TiNiCuAl in F-43m (at 12 GPa) was studied in EAM (force field), where its wavenumber of the lowest-lying optical phonon at the Brillouin zone centre (negative if imaginary) equals 197.9 cm^-1.
Ga2ScAsS3 in Cm was studied in DFT-PBEsol, where its volume equals 24.1 Å³/atom.
Ta2TiSi3C6 in P3m1 (+3.6% shear strain between [0001] and [11-20]) was studied in DFT-PBEsol (remark: without LO-TO splitting), where its ω_max(Γ) equals 771 cm^-1.
Within r2SCAN+SOC, BaMgAuGa2 in Imm2 is found to have a volume of 23.5 Å³/atom.
Within DFT-r2SCAN, Cd2BeZnS3Se in Pm is found to have a ΔH_f of -0.86 eV per atom.
Within DFT-PBEsol, V3Ru in Pm-3n (on the lattice of V3Co) is found to have a λ_e-ph of 0.481 and a conduction-electron mean free path at 300 K of 3.898 nm.
Within DFT-r2SCAN, Pd2NiAl3 in P4/mmm is found to have a ρλ figure of merit for c-axis transport of 10.23 10⁻¹⁶ Ω m².
cubic MgO2 (+3% uniaxial strain along [001]) was studied in DFT-HSE06, where its density ρ equals 3.257 g/cm3, its mean NN distance equals 1.667 Å, its minimum first-shell coordination distance d_min of Mg equals 2.075 Å, its maximum first-shell Mg–neighbour separation r_max equals 2.134 Å and its average transverse strain equals -0.651 %. In the lab, unstrained MgO2 (Pa-3) shows a density of 3.3 g/cm³.
Within SevenNet-l3i5+D3(BJ) (machine-learned potential), Cs4TlCl5 in I4 is found to have a ΔH_f of -1.91 eV per atom.
Within DFT (LDA), rock-salt SrO in Fm-3m (+0.5% uniaxial strain along [110]) is found to have a volume of 16.4 Å³/atom. Experimentally, unstrained SrO (Fm-3m) has a volume of 17.18 Å³/atom (diffraction).
Within optPBE-vdW, Zr2CuSn in P4/mmm (on the lattice of Ti2CuSn) (remark: without LO-TO splitting) is found to have an ω_max(Γ) of 288 cm^-1.
Within DFT-PBEsol, V3Mo3Sn2 in R32 is found to have a DOS near E_F (about ±0.2 eV) of 0.470 states/eV per atom, an isotropic shear modulus μ (Hill approximation) of 98.74 GPa, a VRH-averaged elastic modulus E of 255.9 GPa, a C11 of 335.1 GPa, a C12 of 142.1 GPa and a C13 of 151.2 GPa.
AuCu3Zn4 in P4/mmm was studied in DFT-r2SCAN, where its wavenumber of the lowest-lying optical phonon at the Brillouin zone centre (negative if imaginary) equals 78.23 cm^-1.
Within r2SCAN-L, TiNb2Mn3 in P4/mmm (remark: doubtful: it includes the strain energy of another functional's geometry) is found to have a ΔH_f of -0.22 eV per atom.
Sc3PtGa5 in P-62m was studied in DFT-PBEsol, where its wavenumber of the lowest-lying optical phonon at the Brillouin zone centre (negative if imaginary) equals 96.85 cm^-1, its basal-plane resistivity due to electron-phonon scattering at 300 K equals 32.06 μΩ·cm, its phonon-limited resistivity along the c axis at 300 K equals 19.46 μΩ·cm, its λ_e-ph equals 0.159 and its conduction-electron mean free path at 300 K equals 12.30 nm.
ordered In0.5Ga0.25Al0.25P in P3m1 (at 4 GPa) was studied in r2SCAN+rVV10, where its calculated VBM–CBM gap equals 1.25 eV. When In0.5Ga0.25Al0.25P (alloy, F-43m) at ambient pressure is measured, the band gap is 2.25 eV (disordered alloy, at direct-indirect crossover composition).
Within DFT-r2SCAN, Rb2CuAuC4 in Pmmm (remark: without LO-TO splitting) is found to have an ω_max(Γ) of 2037 cm^-1.
CdTe in R3m was studied in DFT-PBEsol, where its volume equals 34.2 Å³/atom. Measurements on CdTe (F-43m) find a volume of 34.01 Å³/atom (diffraction).
ordered PbS0.25Se0.25Te0.5 in P3m1 (on the lattice of Hg4SSeTe2) was studied in SevenNet-l3i5 (machine-learned potential), where its wavenumber of the lowest-lying optical phonon at the Brillouin zone centre (negative if imaginary) equals -30.98 cm^-1.
Sn2GeS5Se in P3m1 (on the lattice of Sn2PtS5Se) was studied in rVV10, where its calculated direct band gap equals 0.251 eV.
Within DFT (LDA), Y2ZrRh3 in P-3m1 is found to have a ΔH_f of -0.79 eV per atom.
B20 CoSi was studied in DFT-PBEsol, where its isotropic shear modulus μ (Hill approximation) equals 128.2 GPa, its VRH-averaged elastic modulus E equals 326.9 GPa, its C11 equals 408.1 GPa, its C12 equals 158.9 GPa, its C44 equals 130.7 GPa and its Poisson's ratio (Hill) equals 0.275. In experiments on CoSi (P213), the C11 is 345.3 GPa (single crystal, 300 K), the C12 is 131.3 GPa (single crystal, 300 K) and the C44 is 115.9 GPa (single crystal, 300 K).
InAl2N3 in Imm2 (+3.6% biaxial strain in the (001) plane) was studied in HSE06+BSE, where its n_BSE(589 nm) equals 2.423.
Hf3C2 in P-3m1 (on the lattice of Sc3C2) was studied in DFT-HSE06, where its wavenumber of the lowest-lying optical phonon at the Brillouin zone centre (negative if imaginary) equals 77.60 cm^-1.